With DFT (PBEsol), we obtain for ScAuO2 (space group P63/mmc) (+3% (0001) biaxial strain) an average volume per atom of 14.1 A^3/atom.

Calculations on AuAgSr2As2 (space group P-6m2) with DFT (PBE) yield a density of states within about 0.2 eV of the Fermi energy of 0.031 states/eV per atom.

Calculations on CdSiAs2 (space group P3m1) (at 2 GPa) with DFT-LDA yield a density of states within about 0.2 eV of the Fermi energy of 0.361 states/eV per atom and a mean Fermi speed of 4.332 10⁵ m/s.

With rev-vdW-DF2, we obtain for SiC (space group P63/mmc) (at 4 gigapascals) a dilatation ΔV/V of -9.002 %.

Calculations on Hf2Nb2VC5 (space group R3m) with LAK (remark: doubtful: it includes the strain energy of another functional's geometry) yield an E_f of -0.75 eV per atom.

Calculations on Pb3Fe2O8 (space group C2) with PBE+U yield a largest single-site spin moment (m_max) of 4.120 μB.

Calculations on LuGe2 (space group Cmmm) (+2% (100) biaxial strain, out-of-plane dimension fixed) with optB86b-vdW yield a density of states within about 0.2 eV of the Fermi energy of 0.410 states/eV per atom.

Calculations on wurtzite CdTe (space group P63mc) (-2% (0001) biaxial strain) with DFT (PBE) yield an average volume per atom of 35.4 A^3/atom. As measured, unstrained CdTe (F-43m) has a volume of 34.01 Å³/atom (diffraction).